First-principles data

RuPtP (No. 216), (110) biaxial strain, ε = -0.5%; rev-vdW-DF2; density of states within about 0.2 eV of the Fermi level: 0.345 states/eV per atom; mean Fermi velocity: 8.390 10⁵ m/s
TaHfW2 (Fm-3m), on the lattice of TaNbW2; DFT-r2SCAN; density of states within about 0.2 eV of the Fermi level: 1.016 states/eV per atom; mean Fermi velocity: 6.227 10⁵ m/s; shear modulus (Hill average): 80.27 GPa; Young's modulus (Hill average): 217.8 GPa; elastic constant C11: 355.6 GPa; elastic constant C12: 203.1 GPa
L10 CoPt, (001) biaxial strain, ε = -2.25%; DFT-PBEsol; density of states within about 0.2 eV of the Fermi level: 0.993 states/eV per atom; mean Fermi velocity: 4.140 10⁵ m/s; spin polarisation near the Fermi level: -59.91 %; largest spin moment on one atom: 1.825 μB; mean in-plane stress, positive in tension: -11.08 GPa; vs expt.: CoPt (P4/mmm): ordered moment 1.7 μB (for Co, on a powder)
V$_3$MoC$_4$ (No. 123), lattice parameters set to V$_3$CrC$_4$ values; DFT (LDA); density of states within about 0.2 eV of the Fermi level: 0.502 states/eV per atom
Fe$_5$In (No. 65); DFT-r2SCAN; density of states within about 0.2 eV of the Fermi level: 0.555 states/eV per atom; spin polarisation near the Fermi level: -39.50 %; largest spin moment on one atom: 2.794 μB
NbGe (Immm), +1.5% uniaxial strain along [100]; BEEF-vdW; density of states within about 0.2 eV of the Fermi level: 0.300 states/eV per atom; mean Fermi velocity: 3.281 10⁵ m/s
Zr$_2$IrNiGe$_4$ (No. 6); MS0; density of states within about 0.2 eV of the Fermi level: 0.335 states/eV per atom
Sc$_2$RuCu (No. 225); DFT-r2SCAN; density of states within about 0.2 eV of the Fermi level: 0.533 states/eV per atom; mean Fermi velocity: 5.689 10⁵ m/s